Simulation summary

Crystal & Space group & Functional & Calculated E_gap [eV] & observed \\
\hline
rock-salt TiN & Fm-3m, #225 & optB86b-vdW & 0.00 & band gap = 0 eV (rock-salt (B1), a metal, no gap) \\
AgHg2BSe4 & I-42m, #121 & HSE06 & 0.80 & - \\
defect chalcopyrite HgAl2Se4 & - & HSE06 & 2.46 & - \\
Ba4Pt3O9 & P1 & HSE06 & 3.40 & - \\
Mg3Ru2O7 & Cmc2_1, #36 & r2SCAN & 0.41 & - \\
KSbSe2 & P-1, #2 & HSE06 & 2.07 & - \\
In2TeS4 & I4/m, #87 & DD-r2SCANH with spin-orbit coupling & 2.71 & - \\
HgAu2GeTe3S & Cm & HSE06 & 0.54 & - \\
Lu4MnS7 & C2/m, #12 & HSE06 & 1.63 & - \\
Cr3Pd13 & Amm2, #38 & r2SCAN & 0.00 & - \\
Nb3P & I-4 & r2SCAN & 0.00 & Nb3P (Ti3P type (tP32), P42/n): band gap = 0 eV (a metal, no gap) \\
Mg2ZnO3 & P-3m1, #164 & DD-RSH-CAM with spin-orbit coupling & 6.78 & - \\
SrIBr & Pnma & HSE06 & 4.57 & optical gap = 5.7 eV (78 K) \\
AuBe5-type UNi5 & - & r2SCAN & 0.00 & - \\
AgCuS & Pnma & HSE06 & 1.22 & AgCuS (room-temperature orthorhombic (beta), Cmc21): band gap = 0.9 eV (optical diffuse reflectance) \\
Li2SnTeO6 & Pnn2, #34 & r2SCAN+rVV10 & 3.12 & band gap = 4.0 eV \\
Zn4Cr3Sb(P2O7)4 & P1, #1 & HSE06 & 2.40 & - \\
TiNbSbO6 & Pna2_1, #33 & G0W0 with spin-orbit coupling & 3.55 & - \\
Rh7MoSe36Cl24 & P1, #1 & HSE06 & 2.08 & - \\
La4Ir & Pbcm, #57 & PBEsol & 0.00 & - \\
ScWOs & Imma, #74 & r2SCAN+rVV10 & 0.00 & - \\
KBaAsO4 & Pnma & HSE06 & 6.13 & - \\
zinc-blende GaAs & F-43m, #216 & evGW0 & 1.52 & band gap = 1.43 eV (zincblende) \\
YbAgGe & P-62m, #189 & r2SCAN & 0.00 & band gap = 0 eV (ZrNiAl type, a metal, no gap) \\